Simulation summary

formula	symmetry	theory	volume [Å³/atom]	experiment
rhombohedral NaHoS₂	R3̄m	DFT-r2SCAN	22	volume = 22.39 Å³/atom (293 K, diffraction)